At the HSE03 level, InSe in P63/mmc shows a calculated band gap E_g of 0.00 eV. As measured, InSe (phase not stated) has a band gap of 1.26 eV (bulk).
At the revPBE level, the titanium niobium aluminum carbide TiNbAlC in #186 (remark: doubtful: it includes the strain energy of another functional's geometry) shows an E − E(P-3m1 ordering) of -21.47 meV atom⁻¹.
At the PBE+D3(BJ) level, the thallium copper oxide Tl3Cu5O4 in #8 shows a hole effective mass (harmonic mean over directions) of 0.521 m₀.
According to MACE-MPA-0 (machine-learned potential), GeSn5O6 in #8 has a formation enthalpy of -1.37 eV per atom.
At the PBE+D3(BJ) level, ReNbS2Se2 in #187 ((0001) plane strained biaxially by -3%) shows a DOS near E_F (about ±0.2 eV) of 0.878 states/eV per atom, an E_strained − E_unstrained of 24.38 meV atom⁻¹ and a ⟨σ_∥⟩ (tension positive) of -6.304 GPa.
At the HSE06@PBE level, the potassium tantalum oxide KTaO3 in #221 (uniaxial strain ε = -3% along [111]) shows a calculated smallest valence-to-conduction band gap at the same k-point of 4.304 eV. In experiments on unstrained KTaO3 (Pm-3m), the smallest direct gap is 4.35 eV (single crystal, spectroscopic ellipsometry).
According to HSE06@PBE, GaInSSe in #187 has a calculated band gap E_g of 1.29 eV.
According to r2SCAN meta-GGA, the indium copper oxide InCu3O2 in #51 has an average volume per atom of 15.5 Å3/atom.
At the GFN1-xTB (tight binding) level, Ge3Si in #160 (remark: without LO-TO splitting) shows a maximum zone-center phonon frequency (no LO-TO splitting) of 322 cm-1.
At the GGA-PBEsol level, β-Ge3N4 shows a mass per unit volume of 5.246 g/cm3, a mean nearest-neighbour distance of 1.837 Å, an a of 8.057 Å, a c lattice constant of 3.084 Å and a mean distance between the germanium site and the 4 closest atoms of 1.841 Å. Measurements on Ge3N4 (P63/m) find a = 8.028, c = 3.077 Å (β). Measurements on Ge3N4 (rhombohedral, R-3) find a density of 5.25 g/cm³ (pycnometry).
At the PET-OMAD-S (machine-learned potential) level, MoHfCP in #156 shows an average volume per atom of 13.4 Å3/atom.
At the GGA-PBEsol level, the tantalum tungsten silicide TaWSi4 in #65 (-2.25% uniaxial deformation along [001], cell otherwise fixed) shows a calculated band gap E_g of 0.00 eV.
According to EAM (force field), L21-AlNi2Ti has a bulk modulus of 106 GPa.
According to GGA-PBE, the zinc aluminum tin nitride ZnAl6SnN8 in #6 (uniaxial strain ε = -3% along [010]) has an a of 5.193 Å, a lattice parameter b of 6.182 Å, a c lattice constant of 5.590 Å, a mass per unit volume of 4.239 g/cm3, a mean nearest-neighbour distance of 1.902 Å and a minimum first-shell coordination distance d_min of Al of 1.857 Å.
At the LAK level, rock-salt ZrN shows an average volume per atom of 12.4 Å3/atom. As measured, it has a volume of 11.99 Å³/atom (diffraction).
At the r2SCAN+rVV10 level, Ti2Sn2S7Se in P3m1 (remark: doubtful: so small a gap may close between the k-points) shows a calculated band gap E_g of 0.05 eV.
At the r2SCAN meta-GGA level, the lutetium titanium oxide Lu4Ti3O12 in #148 (at p = 4 GPa) shows a hole effective mass (harmonic mean over directions) of 0.954 m₀.
According to GGA-PBE, the Ni-Mn-Hg compound Ni2MnHg in #225 has an average volume per atom of 14.0 Å3/atom.
At the DFT-LDA level, Sn2SbTaO6 in #25 shows an electron effective mass m* of 0.53 m₀.
At the SevenNet-0 (machine-learned potential) level, the barium lead tin oxide BaPbSn2O6 in #123 shows an elastic stiffness c44 of 71.77 GPa, a ν_VRH of 0.269, a polycrystalline longitudinal elastic wave velocity v_l of 5.617 km s⁻¹, a polycrystalline transverse sound velocity of 3.156 km s⁻¹ and a Debye temperature from elastic constants of 430.1 K.
According to r2SCAN meta-GGA, the hafnium titanium nitride HfTiN2 in #12 ((001) plane strained biaxially by +1.6%) has an average volume per atom of 10.9 Å3/atom.
At the r2SCAN+rVV10 level, the lanthanum lutetium aluminum oxide LaLuAl2O6 in #121 (uniaxial strain ε = -2% along [110]) shows an electron effective mass m* of 0.69 m₀.
At the MACE-MPA-0+D3(BJ) (machine-learned potential) level, HfSiO4 in F-43m shows a formation enthalpy of -3.15 eV per atom. Experiment gives HfSiO4 (I41/amd) a formation enthalpy of -2050 kJ/mol (powder, 298 K, drop solution calorimetry).
According to GGA-PBE, thiospinel Cr2FeS4 ((001) plane strained biaxially by -0.5%) (remark: not the ground state; doubtful) has a DOS near E_F (about ±0.4 eV) of 0.652 states/eV per atom and a spin polarization around the Fermi energy of -38.81 %.